First-principles data

crystal & symmetry & case & theory & remark & result & experimental value \\
\hline
tetragonal scheelite BiVO4 & I41/a & on the r2SCAN structure & CAM-B3LYP & - & calculated band-gap energy 6.2 eV & - \\
Ba6Al4(B6O13)(B6O14)(BO3)2 & P-1 & - & PBE+D3 & - & volume per atom 13 Å3/atom & volume = 12.44 Å³/atom (290 K, diffraction) \\
Na2Ti3O7 & P21/m & on the r2SCAN structure & LC-ωPBE & - & calculated band-gap energy 10.3 eV & optical gap = 3.7 eV (pristine, undoped, UV-vis diffuse reflectance) \\
B2 YRh & Pm-3m & - & PET-OMATPES (a learned potential that was trained on r²SCAN), at its own relaxed structure and not DFT's & - & E$_f$ -0.9 eV/atom & formation enthalpy = -152 kJ/mol, or -0.789 eV/atom \\
Ni2In-type MnPtGa & - & - & MACE-MPA-0 (a learned potential that was trained on PBE), at its own relaxed structure and not DFT's & - & volume per atom 15 Å3/atom & volume = 15.08 Å³/atom (diffraction) \\
AgI & F-43m & - & revPBE & - & static dielectric constant ε$_0$ 8 & static permittivity = 10 (sphalerite) \\
rock salt barium selenide & Fm$\bar{3}$m & - & GGA-PBEsol & of the electrons alone, at long wavelengths & index of refraction (n) 2.34; n$_{max}$ − n$_{min}$ 0.000 & refractive index = 2.268 (cubic, at 589 nm, 298 K) \\
barite (barium sulfate) & - & - & r²SCAN+D3 & - & volume per atom 14 Å3/atom & volume = 14.45 Å³/atom (diffraction) \\
scheelite-type BaMoO4 & I41/a & - & r²SCAN0 & - & calculated E$_g$ (direct) 6.86 eV & optical gap = 4.5 eV (scheelite, powder, ball-milled 5 h at 500 rpm, crystallite size 24 nm, UV-Vis absorption) \\
β′-CuZn & - & - & vdW-DF-cx & - & lattice parameter a 2.920 Å & a = 2.958 Å \\
MnP-type nickel monosilicide & Pnma & - & HSE & - & B$_0$ 185 GPa & bulk modulus = 165 GPa (powder, 300 K, synchrotron X-ray diffraction in a diamond anvil cell) \\
chalcopyrite cadmium tin phosphide & I$\bar{4}$2d & - & BLYP & - & lattice parameter a 6.102 Å; c lattice constant 11.968 Å & a = 5.9, c = 11.513 Å (X-ray diffraction) \\